Calculated properties

At the DFT-r2SCAN level, TaNiPt2 (P21) shows a mean atomic volume of 14.5 Å³ per atom. According to DFT-PBE, Li5Ir2AlSi2 (R-3m) has a mean atomic volume of 14.4 Å³ per atom. At the DFT-r2SCAN level, tetragonal Mg(OH)$_2$ (P4$_1$2$_1$2) shows a mean atomic volume of 7.4 Å³ per atom. In experiments on Mg(OH)2 (P-3m1), the volume is 8.20 Å³/atom (diffraction). According to DFT-PBEsol, SrMg2Zn2 (I4/mmm) has a mean atomic volume of 23.4 Å³ per atom. At the r2SCAN+rVV10 level, CuAlTe2 (I-42d) shows a mean atomic volume of 27.0 Å³ per atom. At the HSE06+D3 level, ZrICl (R3m) shows a mean atomic volume of 24.3 Å³ per atom. According to DFT-r2SCAN, tetragonal MgInAlS$_4$ (I$\bar{4}$) has a mean atomic volume of 24.1 Å³ per atom. According to DFT-r2SCAN, monoclinic CaLu$_2$S$_4$ (C2/m) has a mean atomic volume of 24.5 Å³ per atom. When CaLu2S4 (Pnma) is measured, the volume is 22.62 Å³/atom (diffraction). At the r2SCAN+rVV10 level, perite PbBiO$_2$Cl shows a mean atomic volume of 19.3 Å³ per atom. In the lab, it shows a volume of 19.49 Å³/atom (diffraction). According to HSE06+D3, hexagonal ZrCl$_2$ (P6$_3$/mmc) has a mean atomic volume of 20.4 Å³ per atom. In experiments on ZrCl2 (R3m), the volume is 21.33 Å³/atom (diffraction). At the r2SCAN+rVV10 level, orthorhombic SrSn$_2$Se$_4$ (Ama2) shows a mean atomic volume of 29.3 Å³ per atom. Measurements on SrSn2Se4 (Fdd2) find a volume of 28.99 Å³/atom (293 K, diffraction). At the r2SCAN+rVV10 level, tetragonal RbInTe$_2$ (I4/mcm) shows a mean atomic volume of 35.9 Å³ per atom. According to DFT-r2SCAN, MgNb2MoH4 (P4/mmm) has a mean atomic volume of 10.3 Å³ per atom. According to r2SCAN+rVV10, Sr2HgSn (Cmcm) has a mean atomic volume of 31.4 Å³ per atom. At the DFT-r2SCAN level, NaNbMoO6 (Pc) shows a mean atomic volume of 12.8 Å³ per atom. According to r2SCAN+rVV10, monoclinic CaTe$_2$Br (C2) has a mean atomic volume of 33.1 Å³ per atom. According to DFT-r2SCAN, trigonal ThAg$_2$Bi$_2$ (P$\bar{3}$m1) has a mean atomic volume of 28.7 Å³ per atom. At the DFT-r2SCAN level, tetragonal YPd$_2$Ge$_2$ (I4/mmm) shows a mean atomic volume of 18.2 Å³ per atom. At the DFT-r2SCAN level, orthorhombic LuOsSi (Pnma) shows a mean atomic volume of 17.1 Å³ per atom. According to r2SCAN+rVV10, monoclinic Hg$_2$Br (C2/m) has a mean atomic volume of 31.5 Å³ per atom. At the DFT-r2SCAN level, monoclinic ZnGa$_2$P$_4$ (C2/c) shows a mean atomic volume of 19.8 Å³ per atom. At the DFT-HSE06 level, rock-salt KBr shows a mean atomic volume of 37.0 Å³ per atom. When KBr (Fm-3m) is measured, the volume is 35.69 Å³/atom (diffraction). According to r2SCAN+U, tetragonal Li$_2$CuUO$_4$ (I4/mmm) has a mean atomic volume of 10.7 Å³ per atom. At the r2SCAN+rVV10 level, Tl2GeCl4 (Aea2) shows a mean atomic volume of 29.5 Å³ per atom. At the r2SCAN+rVV10 level, hexagonal ordered CaGa$_{0.5}$Al$_{0.5}$Si (P$\bar{6}$m2) shows a mean atomic volume of 21.6 Å³ per atom. At the DFT-r2SCAN level, Sr2MgUO6 (P21/c) shows a mean atomic volume of 13.8 Å³ per atom. At the r2SCAN+rVV10 level, hexagonal Hf$_3$Hg$_2$B$_4$ (P$\bar{6}$m2) shows a mean atomic volume of 13.8 Å³ per atom. According to DFT-HSE06, La1 O6 Sb1 Sn1 (R3, rhombohedral) has a mean atomic volume of 13.6 Å³ per atom. At the DFT-r2SCAN level, hexagonal NiH (P6$_3$mc) shows a mean atomic volume of 6.8 Å³ per atom. According to DFT-r2SCAN, SrYbIn4 (P-6m2) has a mean atomic volume of 28.0 Å³ per atom. According to DFT-r2SCAN, rhombohedral CsCrTe$_2$ (R$\bar{3}$m) has a mean atomic volume of 32.9 Å³ per atom. According to DFT-r2SCAN, NaTa(BO3)2 (P-31c) has a mean atomic volume of 11.1 Å³ per atom.